Simulation summary

- Cu2ZnSiTeSe3 in Cm: r²SCAN density 5.42 g/cm³, energy above competing phases 30 meV/atom, cohesive energy 3.38 eV/atom
- YIr2 in P63/mmc: r²SCAN energy of formation -0.9 eV per atom [experimental value: YIr2 (Fd-3m): formation enthalpy = -178 kJ/mol (give or take 0.029, by direct-synthesis calorimetry)]